When Mo2RuAl4B2 [Cmmm] (spin-orbit: if heavy) is calculated with phonons alone in r²SCAN, at 300 K, the resistivity due to phonon scattering at room temperature, calculated with the r2SCAN functional and any correction for spin-orbit interaction is 35.36 uOhm cm and the electronic mean free path ℓ at room temperature from r²SCAN, with any spin–orbit coupling correction included is 10.5 nm.
When WO$_3$ (tungsten oxide) [P2$_1$/c] is calculated with r²SCAN+U, the low-frequency dielectric constant is 40.5. In experiments on WO3 (monoclinic, P21/c), the static permittivity is 1000 (298 K, approximate value).
When MgBe$_2$Cl$_6$ (magnesium beryllium chloride) [Pbcn] (temperature: 300) is calculated with Boltzmann equation in r²SCAN, the r2SCAN direction-averaged lattice thermal conductivity κ$_L$ at room temperature is 0.91 W/m-K, the smallest eigenvalue of the κ$_L$ tensor at room temperature (r2SCAN-BTE) is 0.73 W/m-K, the highest-to-lowest directional ratio of lattice thermal conductivity κ$_l$ at room temperature obtained by solving the BTE with r2SCAN force constants is 1.60, the mean phonon Γ/ω at room temperature (r2SCAN BTE) is 4.98 % and the fraction of the phonon thermal conductivity carried by interband tunneling at room temperature (r2SCAN BTE) is 40.13 %.
When YGeTe$_3$ [Cmc2$_1$] is calculated with HSE06 hybrid DFT, the calculated min. direct gap is 1.60 eV.
When MoRe$_3$B$_4$ (molybdenum rhenium boride) [P-6m2] is calculated with r2SCAN meta-GGA, the ΔH$_f$ is -0.26 eV atom⁻¹.
When Si$_2$ON$_2$ [Aea2] is calculated with r2SCAN meta-GGA, the ΔH$_f$ is -1.82 eV atom⁻¹. As measured, Si2ON2 (sinoite, Cmc21) has a formation enthalpy of -887.5 kJ/mol (298.15 K).
When BaCoN (barium cobalt nitride) [Pnma] is calculated with r2SCAN meta-GGA, the G-modulus is 23 GPa and the modulus of elasticity is 60 GPa.
We ran r2SCAN meta-GGA on CdSe (cadmium selenide) [Pm-3n] and found that its volume is 35.8 Å3/atom. Experimentally, CdSe (P63mc) has a volume of 28.05 Å³/atom (diffraction).